With LAK, we obtain for AgCuSb (space group #216) ((001) biaxial strain, ε = -1.5%) a mean atomic volume of 20.9 Å³ per atom.
With DFT-r2SCAN, we obtain for Sc$_2$Te$_3$ (scandium sesquitelluride) (space group #167) a mean atomic volume of 30.5 Å³ per atom. As measured, Sc2Te3 (Fddd) has a volume of 29.41 Å³/atom (298 K, diffraction).
With rVV10, we obtain for S$_3$Se$_5$ (space group #1) (at 6 gigapascals) a mean atomic volume of 22.7 Å³ per atom.
With DFT-HSE06, we obtain for I$_6$LuNa$_3$ (space group #146) a mean atomic volume of 39.1 Å³ per atom.
Calculations on Ba2SrW2O9 (space group R-3m) with DFT-r2SCAN yield a mean atomic volume of 13.8 Å³ per atom.
With HISS, we obtain for cubic trihafnium tetranitride (space group #220) ([110] axis strained uniaxially by -1.5%) a mean atomic volume of 10.6 Å³ per atom. Experimentally, unstrained Hf3N4 (I-43d) has a volume of 10.75 Å³/atom (diffraction).
With DFT-HSE06, we obtain for AgBi$_2$Ni (space group #164) a mean atomic volume of 22.5 Å³ per atom.
With PET-MAD-S 1.6 (machine-learned potential), we obtain for φ-AgIn$_2$ (at 0.5 gigapascals) a mean atomic volume of 22.3 Å³ per atom. Experimentally, AgIn2 (I4/mcm) at ambient pressure has a volume of 22.17 Å³/atom (diffraction).
With DFT-PBEsol, we obtain for BaI$_3$K (space group #63) a mean atomic volume of 46.0 Å³ per atom.
Calculations on Bi$_2$GaIn$_4$P$_3$ (space group #44) with DFT-PBEsol yield a mean atomic volume of 28.8 Å³ per atom.
With PET-OMAD-S (machine-learned potential), we obtain for Al$_2$AuZr (space group #123) a mean atomic volume of 17.1 Å³ per atom.
With PET-OMAD-S (machine-learned potential), we obtain for Mg$_3$O$_4$Zn (space group #215) (at 4 gigapascals) a mean atomic volume of 11.6 Å³ per atom.
With WC, we obtain for RuPb (space group Pm-3m) a mean atomic volume of 18.4 Å³ per atom.
With DFT (LDA), we obtain for Al$_2$CsKSi$_2$ (space group #99) a mean atomic volume of 25.7 Å³ per atom.
With rMS-RPBEl, we obtain for BiNaTe$_2$Zr$_2$ (space group #166) (at 3 gigapascals) a mean atomic volume of 26.8 Å³ per atom.
With DFT-r2SCAN, we obtain for GeOs (space group #198) a mean atomic volume of 14.8 Å³ per atom.
With HSE12s, we obtain for CdLa$_3$O (space group #221) a mean atomic volume of 26.5 Å³ per atom.
With DFT-r2SCAN, we obtain for AgAlTe$_2$ (silver aluminum ditelluride) (space group #31) a mean atomic volume of 31.1 Å³ per atom. When AgAlTe2 (I-42d) is measured, the volume is 29.31 Å³/atom (diffraction).
Calculations on Ge$_4$HfSc (space group #6) with optB88-vdW yield a mean atomic volume of 18.8 Å³ per atom.
With DFT-r2SCAN, we obtain for tetragonal GaAsS4 (space group I-4, No. 82) a mean atomic volume of 24.1 Å³ per atom.
With PET-OMat-S (machine-learned potential), we obtain for eta-trimanganese dinitride ((001) biaxial strain, ε = +1.5%) a mean atomic volume of 9.9 Å³ per atom.
With PET-MAD-S 1.6 (machine-learned potential), we obtain for Li$_2$RaS$_4$Si (space group #121) a mean atomic volume of 23.4 Å³ per atom.
With GFN1-xTB (tight binding), we obtain for In6As5N (space group P31m) (+0.5% biaxial strain in the (10-10) plane) a mean atomic volume of 25.6 Å³ per atom.
Calculations on Cu$_2$GaInO$_{16}$W$_4$ (space group #5) with DFT-PBEsol yield a mean atomic volume of 11.1 Å³ per atom.
With PET-MAD-S 1.6 (machine-learned potential), we obtain for HfNbTa2Ge2 (space group Cmcm) a mean atomic volume of 17.6 Å³ per atom.
With DFT-r2SCAN, we obtain for Ba$_2$CuPt (space group #160) a mean atomic volume of 36.9 Å³ per atom.
Calculations on Ge$_4$Si (space group #12) with GFN1-xTB (tight binding) yield a mean atomic volume of 23.9 Å³ per atom.
Calculations on spinel trigermanium tetranitride ([111] axis strained uniaxially by +3%) with DFT-r2SCAN yield a mean atomic volume of 10.1 Å³ per atom.
Calculations on Hf$_3$P$_4$Ti (space group #156) (at 2.5 gigapascals) with BLYP yield a mean atomic volume of 18.0 Å³ per atom.
Calculations on CaBi2SnO6 (space group R3) (-0.5% uniaxial strain along [11-20]) with DFT-r2SCAN yield a mean atomic volume of 14.8 Å³ per atom.
Calculations on Si$_2$Ti$_2$W (space group #127) with SevenNet-0 (machine-learned potential) yield a mean atomic volume of 15.0 Å³ per atom.
Calculations on As$_3$Ni$_4$Si (space group #187) with PET-OMat-S (machine-learned potential) yield a mean atomic volume of 14.0 Å³ per atom.